Q: What does DFT-PBEsol give for Cr2O3 [R-3c] (+2% biaxial strain in the (10-10) plane)?
A: The total magnetic moment per atom is 0.00 μB per atom.

Task: estimate the DFT (LDA) result for MoS6Se2W3 [No. 156] (remark: doubtful: it includes the strain energy of another functional's geometry).
Answer: formation energy per atom -0.93 eV atom⁻¹

Task: estimate the DFT-PBE result for CuNiRh2 [No. 8].
Answer: density of states within about 0.2 eV of the Fermi energy 1.446 states/eV per atom and average Fermi velocity 2.060 10⁵ m/s

Q: What does vdW-DF2 give for a sheet of CdI2 (biaxially strained in plane by +1%)?
A: The wavenumber of the lowest-lying optical phonon at the Brillouin zone centre (negative if imaginary) is 40.47 cm^-1.

Q: What does DFT-PBEsol give for O4TaTi [No. 65] ((100) biaxial strain, ε = +1%)?
A: The distance from titanium to the furthest atom in its first coordination sphere is 2.048 angstrom and the out-of-plane strain normal to (100) is -0.354 %.

Task: estimate the PBE+SOC result for BaSr3 [No. 225].
Answer: calculated band gap Eg 0.00 eV

Task: estimate the PBE+D3(BJ) result for HfI4 [No. 13].
Answer: mass per unit volume 5.723 g cm⁻³, mean nearest-neighbour (NN) spacing 2.768 angstrom, lattice constant a 7.166 angstrom, unit-cell parameter b 8.356 angstrom, length of lattice vector c 7.006 angstrom and conventional unit cell angle β 108.3 deg
As measured, HfI4 (C2/c) has a density of 5.6 g/cm³.

Task: estimate the PET-OMat-S (machine-learned potential) result for Ru4GeSi3 [R3].
Answer: shear modulus (VRH average) 83.09 GPa, VRH Young's modulus 217.2 GPa, elastic stiffness c11 321.9 GPa, elastic stiffness c12 133.4 GPa, elastic stiffness c13 110.3 GPa and elastic stiffness c33 334.9 GPa

Task: estimate the PBE+U result for RbScCoF6 [Imma].
Answer: lattice constant a 7.436 angstrom, unit-cell parameter b 7.707 angstrom and length of lattice vector c 10.86 angstrom

Q: What does DFT-PBEsol give for zinc-blende OZn (applied [001]–[110] shear of +1.8%)?
A: The directional harmonic mean hole mass ⟨1/mh*⟩⁻¹ is 0.335 m0, the E(ε) − E(0) is 0.778 meV per atom and the τ is 1.153 GPa.
Measurements on unstrained OZn (wurtzite, P63mc) find a hole mass of 0.59 m_e (single value).

Q: What does DFT (LDA) give for NiPS3 [No. 12] (-0.5% [100] uniaxial strain)?
A: The largest local spin magnetic moment μ_spin is 0.886 Bohr magnetons.
Measurements on unstrained NiPS3 (monoclinic layered honeycomb, C2/m) find an ordered moment of 1.05 μB (for Ni, quoted from earlier experiment).

Task: estimate the DFT-PBE result for AgH3Zn [No. 221].
Answer: volume 9.8 Å³/atom

Task: estimate the revPBE result for a sheet of Ga2SbPSe6 (remark: doubtful).
Answer: EA 4.30 eV

Task: estimate the MACE-MPA-0 (machine-learned potential) result for N3Sc2Y [No. 71].
Answer: shear modulus (VRH average) 144.2 GPa and VRH Young's modulus 344.6 GPa

Q: What does PBE+D4 give for AsIn4P2Sb [No. 25] (+1.5% [010] uniaxial strain)?
A: The volume is 28.9 Å³/atom.

Task: estimate the DFT-PBE result for O6PbSnSr2 [No. 123] (remark: doubtful).
Answer: density of states within about 0.2 eV of the Fermi energy 0.027 states/eV per atom

Q: What does PBE+U give for C2HgNiO6 [No. 148]?
A: The formation energy per atom is -1.50 eV atom⁻¹.

Task: estimate the MACE-MPA-0 (machine-learned potential) result for cubic perovskite O3PbTi (relaxed from Pm-3m).
Answer: volume 12.6 Å³/atom
Measurements on O3PbTi (P4mm) find a volume of 12.62 Å³/atom (298 K, diffraction).

Task: estimate the DFT-r2SCAN result for Mg4O8SiTi [No. 216].
Answer: volume 10.0 Å³/atom

Q: What does DFT-PBEsol give for InSc3O6 [Cm]?
A: The CBM effective mass is 0.56 m0.

Task: estimate the r²SCAN+D3(BJ) result for K2Hg3Pb2S8 [C2].
Answer: volume 28.2 Å³/atom

Q: What does PBE0+D3(BJ)-ATM give for SnSi4C5 [R3m] (at 12 GPa)?
A: The calculated direct gap Eg,dir is 4.259 eV.

Task: estimate the r²SCANh result for NaMnO2 [P-1].
Answer: calculated band gap Eg 3.18 eV

Q: What does DFT (LDA) give for Al2LuO6Y [No. 164] ((0001) biaxial strain, ε = +1.6%)?
A: The calculated band gap Eg is 3.24 eV.